DFT results

| crystal | space group | system | experimental value | method | remark | result |
|---|---|---|---|---|---|---|
| magnesium orthogermanate (Mg<sub>2</sub>GeO<sub>4</sub>) | P-3m1 | point defect P<sub>O</sub> (site 1 of 2), 1 in 16 | Mg2GeO4 (spinel, Fd-3m): optical gap 5.1 eV (film, spectroscopic ellipsometry) | HSE06@PBE | doubtful | calculated largest gap near E<sub>F</sub> 1.100 eV |
| Cd2Zn2S3Se | P3m1 | neutral Se vacancy (next to 4 Cd), 48-atom cell | - | PBE+D3 | - | calculated largest gap near E<sub>F</sub> 1.215 eV; calculated highest occupied to lowest unoccupied eigenvalue gap 1.215 eV |
| Ga2TeSe | P63mc | neutral Se-on-Te antisite, 32-atom cell | GaTe0.5Se0.5 (alloy, monoclinic, C2/m): band gap 1.8 eV (nanostructure, photoluminescence) | HSE06@PBE | - | calculated largest gap near E<sub>F</sub> 1.069 eV; calculated highest occupied to lowest unoccupied eigenvalue gap 1.069 eV |
| ordered Sn<sub>0.125</sub>Ge<sub>0.125</sub>Si<sub>0.75</sub> | P-42m | - | - | SCAN | - | calculated largest gap near E<sub>F</sub> 0.361 eV; calculated highest occupied to lowest unoccupied eigenvalue gap 0.361 eV |
| Al4Se3S | P3m1 | neutral Se vacancy (site 1 of 3), 32-atom cell | - | HSE06+D3(BJ) | - | calculated largest gap near E<sub>F</sub> 1.299 eV; calculated highest occupied to lowest unoccupied eigenvalue gap 1.299 eV |
| ordered Mg<sub>0.25</sub>Zn<sub>0.75</sub>O | Pm-3m | - | Mg0.25Zn0.75O (alloy, wurtzite, P63mc): band gap 3.8 eV (film, 300 K, optical absorption) | HSE06@PBE | - | calculated largest gap near E<sub>F</sub> 3.030 eV; calculated highest occupied to lowest unoccupied eigenvalue gap 3.030 eV |
| C<sub>2</sub>HfSi | R3m | point defect Al<sub>Si</sub>, 1 in 7 | - | DFT-PBEsol | doubtful: the k-points may have missed a band edge, or a crossing of bands | calculated largest gap near E<sub>F</sub> 1.287 eV; calculated highest occupied to lowest unoccupied eigenvalue gap 0.000 eV |
| ordered Ge<sub>0.875</sub>Si<sub>0.125</sub> | R3m | - | - | DFT-PBE | - | calculated largest gap near E<sub>F</sub> 0.236 eV; calculated highest occupied to lowest unoccupied eigenvalue gap 0.236 eV |
| ordered GaSe<sub>0.75</sub>S<sub>0.25</sub> | P3m1 | point defect Hg<sub>Ga</sub> (site 2 of 8), 4.17% Hg | - | r²SCAN+D3(BJ) | - | calculated largest gap near E<sub>F</sub> 1.041 eV; calculated highest occupied to lowest unoccupied eigenvalue gap 0.000 eV |
| Al<sub>2</sub>GaN<sub>3</sub> | P3m1 | - | Al2GaN3 (alloy, P63mc): band gap 4.87 eV (film, optical transmittance and reflectance) | r²SCANh | - | calculated largest gap near E<sub>F</sub> 4.005 eV; calculated highest occupied to lowest unoccupied eigenvalue gap 4.005 eV |
| cotunnite-type calcium hydride | Pnma | - | - | PBE0 | - | calculated largest gap near E<sub>F</sub> 4.865 eV; calculated highest occupied to lowest unoccupied eigenvalue gap 4.865 eV |
| ordered W<sub>0.5</sub>Mo<sub>0.5</sub>S<sub>0.25</sub>Se<sub>1.75</sub> | Pm | - | - | DFT-HSE06 | - | calculated largest gap near E<sub>F</sub> 1.406 eV; calculated highest occupied to lowest unoccupied eigenvalue gap 1.406 eV |
| HgSeTe<sub>2</sub>Zn<sub>2</sub> | P3m1 | point defect Mn<sub>Zn</sub> (next to 3 Se and 1 Te), 1 in 8 | - | PBE0 | - | calculated largest gap near E<sub>F</sub> 1.448 eV; calculated highest occupied to lowest unoccupied eigenvalue gap 1.448 eV |
| rhombohedral perovskite LAO | - | - | band gap 5.6 eV (perovskite) | DFT (LDA) | - | calculated largest gap near E<sub>F</sub> 3.879 eV; calculated highest occupied to lowest unoccupied eigenvalue gap 3.879 eV |
| GaIn<sub>2</sub>LuO<sub>6</sub> | R3 | - | - | HSEsol | - | calculated largest gap near E<sub>F</sub> 3.358 eV; calculated highest occupied to lowest unoccupied eigenvalue gap 3.358 eV |
| BGaP<sub>2</sub> | P3m1 | point defect Si<sub>Ga</sub>, 1 in 9 | - | DFT-PBEsol | - | calculated largest gap near E<sub>F</sub> 0.399 eV; calculated highest occupied to lowest unoccupied eigenvalue gap 0.000 eV |
| lithium hexafluoroniobate (LiNbF<sub>6</sub>) | R-3 | point defect Ta<sub>Nb</sub>, 1 in 4 | - | HSE06@PBE | - | calculated largest gap near E<sub>F</sub> 8.117 eV; calculated highest occupied to lowest unoccupied eigenvalue gap 8.117 eV |
| ordered In<sub>0.75</sub>Ga<sub>0.25</sub>N | P3m1 | - | - | HSE06+D3(BJ) | - | calculated largest gap near E<sub>F</sub> 1.030 eV; calculated highest occupied to lowest unoccupied eigenvalue gap 1.030 eV |
| willemite-II silicon nitride | I-43d | - | Si3N4 (amorphous): band gap 5.0 eV (298 K) | DFT-HSE06 | - | calculated largest gap near E<sub>F</sub> 5.562 eV; calculated highest occupied to lowest unoccupied eigenvalue gap 5.562 eV |
| ordered Cd<sub>0.5</sub>Zn<sub>0.5</sub>S<sub>0.5</sub>Se<sub>0.5</sub> | Cm | - | Cd0.5Zn0.5S0.5Se0.5 (wurtzite, P63mc): band gap 2.45 eV (film, 300 K, optical transmission) | rSCAN | - | calculated largest gap near E<sub>F</sub> 1.444 eV; calculated highest occupied to lowest unoccupied eigenvalue gap 1.444 eV |
| KLaTi2O6 | P4/mmm | Hf substituting for La, 1 in 4 | - | HSEsol | - | calculated largest gap near E<sub>F</sub> 3.215 eV; calculated highest occupied to lowest unoccupied eigenvalue gap 0.000 eV |
| ordered Ga<sub>0.5</sub>Al<sub>0.5</sub>N | P3m1 | - | - | B3LYP | - | calculated largest gap near E<sub>F</sub> 4.693 eV; calculated highest occupied to lowest unoccupied eigenvalue gap 4.693 eV |
| ordered Ge<sub>0.2</sub>Si<sub>0.8</sub> | R-3m | - | Ge0.2Si0.8 (alloy, amorphous): optical gap 1.62 eV (film, hydrogenated (a-Si1-xGex:H), glow discharge) | DFT-PBE | - | calculated largest gap near E<sub>F</sub> 0.531 eV; calculated highest occupied to lowest unoccupied eigenvalue gap 0.531 eV |
| cubic perovskite CsCdF3 | Pm-3m | - | - | HSEsol | - | calculated largest gap near E<sub>F</sub> 5.257 eV; calculated highest occupied to lowest unoccupied eigenvalue gap 5.257 eV |